Task: estimate the PBEsol result for Sr2LaNbO6 (Fm-3m, no. 225).
Answer: lowest optical-branch frequency at the BZ center (negative for an imaginary mode) -210.8 cm^-1, ⟨ε_∞⟩ 4.673, direction-averaged n(0) 2.162 and refractive index difference n_e − n_o 0.000

Task: estimate the PET-OMat-S (machine-learned potential) result for CSi7 (Cm).
Answer: mean atomic volume 17.5 Å3/atom

Q: What does r²SCAN give for AgCuMgSiTe4 (I-4, no. 82)?
A: The mean atomic volume is 29.5 Å3/atom.

Q: What does r²SCAN give for BiGaO3 (Cm, no. 8)?
A: The formation energy from the elements is -1.70 eV per atom.

In experiments on unstrained Nb2O5 (orthorhombic, Pbam), the band gap is 3.5 eV.
Q: What does HSE06 give for diniobium pentoxide (C2/m, no. 12) (uniaxial strain ∥ [001]: +3%, transverse dimensions constant)?
A: The calculated smallest valence-to-conduction band gap at the same k-point is 4.150 eV.

Q: What does TPSS give for Cs2MgPbTe4 (I-42m, no. 121)?
A: The formation energy from the elements is -0.73 eV per atom.

When unstrained Ti3Ir (Pm-3n) is measured, the volume is 15.71 Å³/atom (diffraction).
Task: estimate the r²SCAN result for A15 Ti3Ir (+3.6% (001) biaxial strain).
Answer: mean atomic volume 15.8 Å3/atom

Q: What does MS-PBEl give for LaIrPt (Imma, no. 74)?
A: The density of electronic states g(E) within roughly 0.2 eV on either side of the Fermi level is 0.642 states/eV per atom.

Task: estimate the PBEsol result for YInP2O8 (I-4m2).
Answer: formation energy from the elements -2.61 eV per atom

Q: What does HSE06 give for BaAgSi (P6_3/mmc, no. 194) (remark: without LO-TO splitting)?
A: The maximum zone-center phonon frequency (no LO-TO splitting) is 240 cm^-1.

Q: What does HSE06 give for SrTi2C2 (I4/mmm, no. 139) (remark: without LO-TO splitting)?
A: The maximum zone-center phonon frequency (no LO-TO splitting) is 574 cm^-1.

Task: estimate the HSE06 result for Hf2SnTiO8 (Cmm2, no. 35).
Answer: formation energy from the elements -2.99 eV per atom

Q: What does LDA give for Cr4PtGaS8 (F-43m, no. 216)?
A: The total magnetic moment per atom is 0.78 Bohr magnetons per atom.

Q: What does PBEsol give for ZnAg2SiS4 (Pmn2_1, no. 31)?
A: The transverse wave speed c_T in a polycrystalline solid is 2.225 km/s and the Debye temperature (elastic) is 274.1 K.

Q: What does PBEsol give for Lu2PdZnO6 (R-3, no. 148)?
A: The formation energy from the elements is -2.16 eV per atom.

Q: What does PBEsol give for ordered In0.5Ga0.5As0.25P0.5Sb0.25 (P2, no. 3) (+2% (100) biaxial strain)?
A: The mean atomic volume is 25.9 Å3/atom.

Task: estimate the PBEsol result for Sr6Ca2N4Se (R3m).
Answer: mean atomic volume 26.0 Å3/atom

Q: What does PET-OMAD-S (machine-learned potential) give for ordered In0.8Al0.2P (R3m, no. 160)?
A: The lowest optical-branch frequency at the BZ center (negative for an imaginary mode) is 39.65 cm^-1.

Task: estimate the r²SCAN result for TiMo (I4/mmm, no. 139) (at the lattice parameters of TiNb).
Answer: density of electronic states g(E) within roughly 0.2 eV on either side of the Fermi level 1.421 states/eV per atom

Task: estimate the PET-OMAD-S (machine-learned potential) result for PdTeSe4 (P2/m, no. 10).
Answer: incompressibility 29 GPa

Q: What does MACE-MPA-0 (machine-learned potential) give for ZnTeO4 (P2/c, no. 13) (+1.2% (010) biaxial strain)?
A: The elastic strain energy is 2.368 meV atom⁻¹ and the mean in-plane stress σ_∥ (positive = tensile) is 2.671 GPa.

Task: estimate the HSE06 result for NbTaV (Imma, no. 74) (+1.5% shear deformation between [100] and [001]).
Answer: lowest optical-branch frequency at the BZ center (negative for an imaginary mode) 102.5 cm^-1

Task: estimate the HSE06 result for ZrGaSi (P-6m2).
Answer: calculated energy band gap 0.00 eV

Task: estimate the HSE06 result for elemental manganese (R-3m, no. 166) (+2% (0001) biaxial strain) (remark: without LO-TO splitting).
Answer: maximum zone-center phonon frequency (no LO-TO splitting) 274 cm^-1